Experimentally, unstrained As1 In1 (F-43m) has a volume of 27.79 Å³/atom (diffraction). With GFN1-xTB (tight binding), we obtain for As1 In1 (-1.6% biaxial strain in the (001) plane) an average volume per atom of 27.9 Å³/atom. Calculations on VHfTaS6 in P3m1 (+1% uniaxial strain along [1-100]) with PBE+D3(BJ) yield an average volume per atom of 18.9 Å³/atom. Calculations on Nb1 O6 Sn2 Ti1 in No. 123 with SevenNet-l3i5 (machine-learned potential) yield an average volume per atom of 13.1 Å³/atom. Experimentally, HfN (Fm-3m) has a volume of 11.53 Å³/atom (diffraction). Calculations on rocksalt HfN in No. 225 with AM05 yield an average volume per atom of 11.3 Å³/atom. As measured, Hg1 S1 (P3221) has a volume of 23.55 Å³/atom (diffraction). Calculations on Hg1 S1 in No. 154 with PET-MAD-S 1.6 (machine-learned potential) yield an average volume per atom of 25.0 Å³/atom. Calculations on C1 Hf1 N4 Ti4 in No. 160 (-1% uniaxial strain along [11-20]) with PET-MAD-S 1.6 (machine-learned potential) yield an average volume per atom of 10.1 Å³/atom. With MACE-MPA-0 (machine-learned potential), we obtain for P2 Pd1 in No. 15 an average volume per atom of 17.1 Å³/atom. With GGA-PBEsol, we obtain for Cd1 Mg1 Sc2 V2 in No. 65 (+2.4% biaxial strain in the (001) plane) an average volume per atom of 19.0 Å³/atom. Calculations on Bi1 Sb1 Se2 Te1 in No. 160 with r2SCAN+D3(BJ) yield an average volume per atom of 29.8 Å³/atom. With SevenNet-0 (machine-learned potential), we obtain for Ba1 Ca2 O1 Pb1 in No. 123 (+0.5% biaxial strain in the (100) plane) an average volume per atom of 27.8 Å³/atom. Calculations on Hg3 Na1 in No. 221 with GGA-PBEsol yield an average volume per atom of 23.3 Å³/atom. With LDA, we obtain for Cu1 O2 Zn1 in No. 115 an average volume per atom of 11.0 Å³/atom. Calculations on In8P6AsSb in Cm with GGA-PBE yield an average volume per atom of 28.0 Å³/atom. With GGA-PBE, we obtain for Ru3Ni3P4 in Pmm2 an average volume per atom of 13.1 Å³/atom. With GGA-PBEsol, we obtain for Al6 C5 in No. 12 an average volume per atom of 10.6 Å³/atom. Calculations on S1 Se6 Te1 W4 in No. 8 (-1.5% biaxial strain in the (100) plane) with r2SCAN+D3(BJ) yield an average volume per atom of 20.4 Å³/atom. Calculations on Al4 As1 P3 in No. 38 with PET-OMat-S (machine-learned potential) yield an average volume per atom of 21.5 Å³/atom. Calculations on CoCu in P-6m2 (-1% uniaxial strain along [11-20]) with LDA yield an average volume per atom of 10.6 Å³/atom. With optB88-vdW, we obtain for C6 Hf1 Nb1 W4 in No. 156 an average volume per atom of 11.1 Å³/atom. With r²SCAN, we obtain for O6 Pb2 Ti1 Zr1 in No. 25 an average volume per atom of 13.8 Å³/atom. Calculations on K1 La1 O6 Ru2 in No. 121 (-0.75% biaxial strain in the (001) plane) with r²SCAN yield an average volume per atom of 12.0 Å³/atom. In experiments on In1 N1 (P63mc), the volume is 15.39 Å³/atom (diffraction). With GGA-PBE, we obtain for In1 N1 an average volume per atom of 16.1 Å³/atom. Calculations on In1 N2 Sc1 in No. 156 with r²SCAN yield an average volume per atom of 15.0 Å³/atom. In experiments on RbI (Fm-3m), the volume is 49.47 Å³/atom (diffraction). Calculations on CsCl-type RbI in No. 221 with GGA-PBE yield an average volume per atom of 45.2 Å³/atom.